GeGa2Te4 (space group R3m), (0001) plane strained biaxially by -0.8%
functional: DFT (LDA)
strain energy per atom: 1.023 meV/atom
direction-averaged in-plane stress σ_ip (positive for tension): -0.849 GPa

NbAs (space group I4_1md)
functional: DFT-PBEsol
lowest Γ-point phonon frequency excluding acoustic modes (imaginary reported as negative): 149.6 1/cm

YGaAl2O6 (space group R32)
functional: MACE-MPA-0 (machine-learned potential)
remark: without LO-TO splitting
ω_max(Γ): 746 1/cm

B2 TiAu (space group Pm-3m)
functional: DFT-PBEsol
remark: doubtful
magnetic moment: 0.34 μB per atom

ZnGeN2 (space group R-3m), (10-10) plane strained biaxially by +1.5%
functional: PET-OMAD-S (machine-learned potential)
volume per atom: 9.7 Å3/atom
measured: unstrained ZnGeN2 (Pna21): volume 11.40 Å³/atom (diffraction)

Ru2CoNi2Si10 (space group R3m)
functional: MACE-MPA-0 (machine-learned potential)
heat of formation: -0.37 eV atom⁻¹

Mg3CdO4 (space group Pm-3m), (001) plane strained biaxially by +2%
functional: DFT-PBE
hole eff. mass (directional harmonic avg.): 0.619 m_0
strain energy per atom: 5.919 meV/atom
direction-averaged in-plane stress σ_ip (positive for tension): 4.273 GPa

MoRu9 (space group P-6m2)
functional: DFT-PBEsol
calculated band-gap energy: 0.00 eV

Ga4Al2P3Sb3 (space group P-4m2), under uniaxial strain of -2.4% in the [110] direction
functional: PW91
remark: doubtful: the gap is so narrow that the bands may be inverted
CBM effective mass: 0.05 m_0

AgBiSeTe (space group R3m), (11-20) plane strained biaxially by +2.4%
functional: revPBE+D3(BJ)
volume per atom: 31.6 Å3/atom

ZrWSiN (space group R3m)
functional: PET-OMat-S (machine-learned potential)
elastic stiffness constant C44: 21.65 GPa
ν_VRH: 0.447
longitudinal wave speed c_L in a polycrystal: 4.588 km/s
polycrystalline shear wave velocity: 1.417 km/s
Debye characteristic temperature from elastic data: 197.3 K

SiPb (space group I-4m2), in the SiSn lattice
functional: DFT-PBEsol
near-Fermi-level density of states (DOS, window half-width ≈ 0.2 eV): 0.401 states/eV per atom
mean carrier speed at the Fermi energy: 13.01 10⁵ m/s

CdI2-type VTe2
functional: LDA (VWN)
magnetic moment: 0.00 μB per atom

Au3CuNi2Sn2 (space group Amm2), under uniaxial strain of -3.6% in the [100] direction
functional: DFT-r2SCAN
volume per atom: 16.7 Å3/atom

V2Mo2S5Se3 (space group P3m1)
functional: PBE+D3(BJ)
D_calc: 5.353 g/cm3
average nearest-neighbor distance: 2.413 Å
lattice constant a: 3.191 Å
unit-cell edge length c: 24.32 Å
mean distance between the vanadium site and the 6 closest atoms: 2.431 Å

Sn3GeSi2N8 (space group Pm), uniaxial ε_[001] = +2%, ε_⊥ = 0
functional: SevenNet-0 (machine-learned potential)
strain energy per atom: 3.203 meV/atom
applied uniaxial stress (σ > 0 for tension): 3.644 GPa

hexagonal-diamond Ge
functional: DFT-r2SCAN
volume per atom: 22.9 Å3/atom
measured: Ge (Fd-3m): volume 22.63 Å³/atom (298 K, diffraction)

LaTaO4 (space group P2/c)
functional: DFT (LDA)
remark: doubtful: it includes the strain energy of another functional's geometry
heat of formation: -3.56 eV atom⁻¹

Y2HfGeO7 (space group Cm)
functional: DFT-PBE
remark: doubtful: it includes the strain energy of another functional's geometry
heat of formation: -3.02 eV atom⁻¹

In3GaSe3S (space group P3m1), (0001) plane strained biaxially by -1.5%
functional: HSE06@PBE
calculated lowest direct bandgap: 1.460 eV

ZrMo3N4 (space group P2/m)
functional: DFT-PBE
near-Fermi-level density of states (DOS, window half-width ≈ 0.2 eV): 0.456 states/eV per atom

CaCd2P2 (space group P-3m1), at p = 1.5 GPa
functional: DFT-PBE
calculated band-gap energy: 0.90 eV
measured: CaCd2P2 (P-3m1) at ambient pressure: band gap 1.58 eV (powder, photoluminescence)

Sr2ZrRuO6 (space group I4/m)
functional: MACE-MPA-0 (machine-learned potential)
remark: without LO-TO splitting
ω_max(Γ): 720 1/cm

Sr3Ru2SnO9 (space group P4/mmm), (110) plane strained biaxially by -1%
functional: DFT-PBE
volume per atom: 12.8 Å3/atom